* ZrVC2 (P4/mmm): MACE-MPA-0 (machine-learned potential) shear modulus (Hill average) 151.6 GPa, Young's modulus (Hill average) 376.9 GPa, elastic constant C11 430.9 GPa, elastic constant C12 190.7 GPa, elastic constant C13 100.6 GPa, elastic constant C33 552.9 GPa
* monoclinic PdNi3Ge4 (Pm, #6): GGA-PBE formation energy -0.33 eV/atom
* CoFe (Imma): PET-OMat-S (machine-learned potential) volume 11.4 Å³/atom [measured: CoFe (Pm-3m): volume = 11.66 Å³/atom (diffraction)]
* dhcp Pd (P63/mmc, #194): optB88-vdW density of states within about 0.2 eV of the Fermi level 2.259 states/eV per atom, mean Fermi velocity 2.248 10⁵ m/s
* orthorhombic NiSBr (Pmmn, #59), in the CrSBr lattice: vdW-DF density of states within about 0.2 eV of the Fermi level 0.727 states/eV per atom
* hexagonal Ru5Rh (P-6m2, #187): GGA-PBE density of states within about 0.2 eV of the Fermi level 0.885 states/eV per atom
* trigonal Ag2PdGe (P3m1, #156), P = 5 GPa: vdW-DF2 (remark: doubtful: the k-mesh, or the interpolation on it, may be too coarse) density of states within about 0.2 eV of the Fermi level 0.415 states/eV per atom, mean Fermi velocity 7.187 10⁵ m/s
* trigonal Cs4Au6S5 (P31m, #157): HSE06@PBE calculated smallest direct gap 3.155 eV
* rock-salt NbN: r²SCAN mean Fermi velocity 8.988 10⁵ m/s
* tetragonal Sn2GeSiO8 (I-4, #82): rigid-ion Morse (force field) elastic constant C11 297.7 GPa, elastic constant C12 320.2 GPa, elastic constant C13 83.35 GPa, elastic constant C33 161.4 GPa, elastic constant C44 30.89 GPa
* hexagonal Cr2SbTe (P-6m2, #187): GGA-PBEsol formation energy 0.10 eV/atom
* Fe2Ge3Si (Fmm2), +1.5% shear strain between [001] and [010]: PET-OMat-S (machine-learned potential) energy relative to the unstrained cell 0.986 meV/atom, shear stress 1.536 GPa
* SrZrO3 (Imma): GGA-PBE (remark: doubtful: it includes the strain energy of another functional's geometry) energy relative to the Pnma structure 5.24 meV/atom
* rock-salt CeS, in the LaS lattice: LDA magnetic moment 0.17 μB/atom
* orthorhombic VMn3O8 (Pmmm, #47): MACE-MPA-0 (machine-learned potential) bulk modulus 135 GPa
* tetragonal Ca2ScNbO6 (P4/mmm, #123): revTPSS calculated smallest direct gap 1.356 eV
* MnMoGe2 (P21): GGA-PBE magnetic moment 0.62 μB/atom
* rhombohedral SnSi4C3Ge2 (R3m, #160): rev-vdW-DF2 formation energy 0.10 eV/atom
* SiZr2GeO8 (Pmm2), at 2 GPa: PBE+D3(BJ) lattice constant a 3.221 Å, lattice constant b 3.545 Å, lattice constant c 10.92 Å, density 5.476 g/cm³, mean distance to the nearest neighbour 1.912 Å, shortest distance from Zr to its first shell of neighbours 1.959 Å
* Al2O3 (R-3), +1% uniaxial strain along [0001]: GW (G0W0 from PBE) calculated band gap 8.55 eV [measured: unstrained Al2O3 (phase not stated): band gap = 9.2 eV]
* TiNb2CN2 (P-3m1): PET-OMat-S (machine-learned potential) volume 10.7 Å³/atom
* orthorhombic Fe3Ni3Si2 (Pmmm, #47), +2% isotropic strain within the (100) plane: GGA-PBE magnetic moment 0.80 μB/atom
* trigonal InGa3Se3S (P3m1, #156), +1% isotropic strain within the (0001) plane: r²SCAN+rVV10 volume 25.2 Å³/atom
* rock-salt MgS: GGA-PBE (remark: without LO-TO splitting) highest zone-center phonon 227 cm-1 [measured: highest zone-centre phonon = 240 cm⁻¹ (infrared spectroscopy)]
* SnPbSSe, two-dimensional crystal, biaxially strained in plane by +1.5%: GGA-PBE electron effective mass 0.14 m_e
* trigonal MgZn2O3 (P3m1, #156), uniaxial strain ∥ [1-100]: -3%: GLLB-SC calculated band gap 3.07 eV [measured: MgZn2O3 (alloy, P63mc): band gap = 3.99 eV (film, optical transmission)]
* rhombohedral Zr3CN (R3c, #161), +2.4% isotropic strain within the (0001) plane: PET-OMat-S (machine-learned potential) volume 15.5 Å³/atom
* tetragonal CaTiO2S (P4/mmm, #123): MS2 volume 14.8 Å³/atom
* hexagonal MoWS4 (P-6m2, #187): GFN1-xTB (tight binding) (remark: doubtful: it relaxed to a cell whose proportions differ from the given one's by over 8%; without LO-TO splitting) highest zone-center phonon 445 cm-1
* rhombohedral ScInN2 (R-3m, #166): PW91 volume 12.2 Å³/atom
* tetragonal CaBaTi2O6 (P4/mmm, #123), in the CaPbTi2O6 lattice: PBEsol+U electron effective mass 0.59 m_e
* orthorhombic HfWO5 (Pmn21, #31), +1% isotropic strain within the (100) plane: r²SCAN energy relative to the unstrained cell 2.772 meV/atom, mean in-plane stress, positive in tension 3.329 GPa